r2SCAN+D3(BJ) gives the point defect Vac_Br^× in NbOBrI2 (C2, no. 5) (30-atom cell, from the pure elements) a formation enthalpy of 2.73 eV.
In the lab, NbN (Fm-3m) shows a volume of 10.47 Å³/atom (diffraction). DFT (PBEsol) predicts that niobium nitride (NbN) (I41md, no. 109) has a cell volume per atom of 10.7 Å³ per atom.
HISS predicts that the (110) face of MnNi2Zn (Fm-3m, no. 225) (6.0 Å film) has a calculated bandgap of 0.00 eV.
PBEsol+DMFT gives Nb4VRu (P4/mmm, no. 123) a largest lasting magnetic moment of any d shell in the paramagnetic regime of 0.298 μB and a largest equal-time local magnetic moment of any d shell of 1.877 μB.
DFT (r2SCAN) predicts that Mg4NiCu (P4/mcc, no. 124) has a density of states N(E) averaged over approximately E_F ± 0.4 eV of 0.376 states/eV per atom.
BEEF-vdW predicts that a (100)-oriented film of YAu (about 11 Å thick, with Co for the outermost Au) has a WF of 3.28 eV.
SCAN gives the (11-20) surface of Ba2NH (P-3m1) (5.8 Å film) a calculated bandgap of 0.81 eV.
r2SCAN+D3(BJ) gives ordered Hg0.6Zn0.4Se0.2Te0.8 (Imm2, no. 44) a calculated energy of the lowest unoccupied state relative to the highest occupied state of 0.181 eV.
DFT (PBEsol) gives the point defect Vac_Al^× (site 1 of 2) in ZnAl4GeN6 (Cm, no. 8) (36-atom cell) a net spin magnetization integrated over the cell of 2.946 μB and a max. atomic spin moment m_s of 0.567 μB.
sX-LDA predicts that Mg2PtSn (P4/mmm, no. 123) has a density of states N(E) averaged over approximately E_F ± 0.4 eV of 0.311 states/eV per atom.
DFT (r2SCAN) predicts that Ba3Al2GeSi (Imm2, no. 44) has a cell volume per atom of 31.9 Å³ per atom.
DFT (r2SCAN) predicts that Ta substituting for Ti in Sr2HfTiO6 (C2/m) (1 in 4) has a ΔE_sub of 1.23 eV.
hybrid DFT (HSE06) predicts that Sc6Bi3Te2S (C2/m, no. 12) has a calculated bandgap of 0.00 eV.
LC-ωPBE predicts that BeZnHg3Te5 (Pm, no. 6) has an optical absorption threshold at 10 per micron of 5.817 eV, a R(589 nm) of 15.40 %, a refractive index at a wavelength of 589 nm of 2.292, an imaginary refractive index (589 nm) of 0.000, a refractive index at a wavelength of 193 nm of 3.197 and an imaginary refractive index (193 nm) of 0.479.
DFT (PBEsol) gives the (100) face of CuIn2AsS2 (I-4m2, no. 119) (8.1 Å film) an ionization potential of 4.82 eV.
hybrid DFT (HSE06) gives the (010) surface of RuCo4Ni (Amm2) (6.3 Å film) a magnetic moment of 1.74 Bohr magnetons per atom.